compound & symmetry & case & theory & result & expt. \\
\hline
tetragonal HgSb$_{3}$ & I4/mmm & fixed HgBi$_{3}$ cell & DFT-PBE & calculated E$_{g}$ 0.00 eV & - \\
monoclinic GeC (germanium carbide) & Pm & +2% strain applied along the [100] axis & DFT (r2SCAN) & a 5.195 Å; cell length b 2.791 Å; lattice parameter c 10.53 Å; crystal density 5.526 g/cc; average distance from each atom to its closest neighbor 1.801 Å; d$_{min}$(C–first shell) 1.497 Å & - \\
trigonal ordered Cd$_{0.5}$Zn$_{0.5}$Se & P3m1 & - & DFT (LDA) & average volume per atom 24.8 A^3/atom & - \\
δ′-dititanium nitride & - & - & DFT-PBE & average volume per atom 12.7 A^3/atom & volume = 12.58 Å³/atom (diffraction) \\
orthorhombic ordered VSe$_{1.5}$Te$_{0.5}$ & Pmn2$_{1}$ & fixed Mo$_{2}$Se$_{3}$Te cell & DFT (LDA) & net magnetic moment μ 0.27 μB/atom & - \\
hexagonal CaMg$_{14}$Ta & P$\bar{6}$m2 & - & PET-OMAD-S (machine-learned potential) & elastic modulus C$_{44}$ 19.27 GPa & - \\
Cs2CdPbBr6 & P4/mmm & +3% biaxial strain in the (100) plane & DFT (LDA) & average volume per atom 36.9 A^3/atom & - \\
orthorhombic dicalcium silicide & - & - & DFT (r2SCAN) & calculated E$_{g}$ 0.54 eV & band gap = 0.9 eV (298 K, from conductivity slope or optical absorption edge, not stated which) \\